Calculated properties

Q: What does HSE06@PBE give for InGaAsP (Cm)?
A: The computed band gap Eg is 0.84 eV.

Q: What does PET-MAD-S 1.6 (machine-learned potential) give for Pb2SiC (Pmm2) (remark: without LO-TO splitting)?
A: The top zone-centre optical mode is 879 cm⁻¹.

Q: What does MACE-MPA-0 (machine-learned potential) give for Sb2AlNP2 (P3m1) (remark: doubtful: it relaxed to a cell whose proportions differ from the given one's by over 8%)?
A: The incompressibility is 54 GPa.

Task: estimate the PET-OMat-S (machine-learned potential) result for ordered Al0.75In0.25N (P63mc) (biaxial ε∥ = +2%, (0001) plane).
Answer: total energy per atom referenced to zero strain 10.39 meV atom⁻¹ and direction-averaged in-plane stress σip (positive for tension) 6.809 GPa

Task: estimate the MACE-MPA-0 (machine-learned potential) result for Ba2RuSnO6 (P4/mmm).
Answer: polycrystalline shear modulus in the Voigt-Reuss-Hill approximation 70.86 GPa, polycrystalline Young's modulus (Hill) 181.4 GPa, elastic constant C11 230.0 GPa, elastic constant C12 82.96 GPa, elastic constant C13 95.11 GPa and elastic constant C33 229.0 GPa

Task: estimate the PET-OMAD-S+D3(BJ) (machine-learned potential) result for K2TeCl3Br3 (R3m) (remark: without LO-TO splitting).
Answer: top zone-centre optical mode 270 cm⁻¹

Task: estimate the GGA-PBE result for inverse spinel zinc orthostannate (Imma).
Answer: V/N 12.1 Å^3/atom

Task: estimate the LDA result for boron arsenide (BAs) (F-43m) (cell parameters taken from BP).
Answer: average high-frequency dielectric constant 9.198, long-wavelength index of refraction (isotropic average) 3.033 and extraordinary minus ordinary refractive index 0.000
In the lab, unstrained BAs (F-43m) shows a refractive index of 3.29 (at 657 nm, Fabry-Perot interference).

Task: estimate the HSE03 result for wurtzite aluminum arsenide (P63mc).
Answer: computed direct band gap 2.256 eV
Experiment gives AlAs (cubic, F-43m) a smallest direct gap of 2.95 eV.

Q: What does LDA give for GaB2N2Sb (P3m1)?
A: The formation enthalpy is -0.01 eV atom⁻¹.

Q: What does r²SCAN give for Lu2GaAlO6 (R3)?
A: The hole effective mass mh* harmonically averaged over directions is 2.246 m0, the polycrystalline shear modulus in the Voigt-Reuss-Hill approximation is 89.73 GPa, the polycrystalline Young's modulus (Hill) is 227.8 GPa, the elastic constant C11 is 363.4 GPa and the elastic constant C12 is 172.6 GPa.

Q: What does MACE-MPA-0 (machine-learned potential) give for HfTi3Ge2Si6 (P2) (biaxial ε∥ = -0.75%, (001) plane)?
A: The total energy per atom referenced to zero strain is 1.611 meV atom⁻¹ and the direction-averaged in-plane stress σip (positive for tension) is -2.302 GPa.

Task: estimate the GGA-PBE result for PtAgCu2 (R-3m) (cell parameters taken from NiAgCu2).
Answer: electronic density of states near the Fermi level (within about 0.2 eV) 0.300 states/eV per atom and average band velocity magnitude at EF 9.693 10⁵ m/s

Q: What does HSE06@PBE give for HfSi5N8 (I-4)?
A: The computed band gap Eg is 4.79 eV.

Q: What does GGA-PBE give for TiNi5 (F-43m)?
A: The computed band gap Eg is 0.00 eV.

Q: What does GGA-PBE give for NbVSi4 (P2)?
A: The V/N is 13.9 Å^3/atom.

Task: estimate the PBE+SOC result for AgCuCd (Imma).
Answer: electronic density of states near the Fermi level (within about 0.2 eV) 0.346 states/eV per atom

Q: What does rigid-ion Morse (force field) give for anatase (titanium dioxide) (+3% shear deformation between [100] and [001]) (remark: without LO-TO splitting)?
A: The top zone-centre optical mode is 778 cm⁻¹.
In the lab, unstrained TiO2 (anatase, I41/amd) shows a highest zone-centre phonon of 639 cm⁻¹ (powder, Raman).

Task: estimate the GGA-PBEsol result for K2PdF6 (Fm-3m).
Answer: electron effective mass 1.98 m0

Q: What does LDA give for ordered In0.5Ga0.5N (P3m1) (biaxial ε∥ = -1%, (10-10) plane)?
A: The V/N is 13.0 Å^3/atom.

Q: What does vdW-DF-C09 give for LiCo3O6 (C2/m) (biaxial ε∥ = -1%, (001) plane)?
A: The maximum local spin moment is 0.534 Bohr magnetons, the total energy per atom referenced to zero strain is 2.519 meV atom⁻¹ and the direction-averaged in-plane stress σip (positive for tension) is -4.253 GPa.

Q: What does LAK give for ordered Ge1.5Si1.5N4 (P-6)?
A: The computed band gap Eg is 4.19 eV.

Task: estimate the r²SCAN result for Ta2ZrMoC2 (P3m1).
Answer: formation enthalpy -0.55 eV atom⁻¹

Q: What does AM05 give for YZn5 (P6/mmm)?
A: The V/N is 16.3 Å^3/atom.
In experiments on it, the volume is 17.00 Å³/atom (diffraction).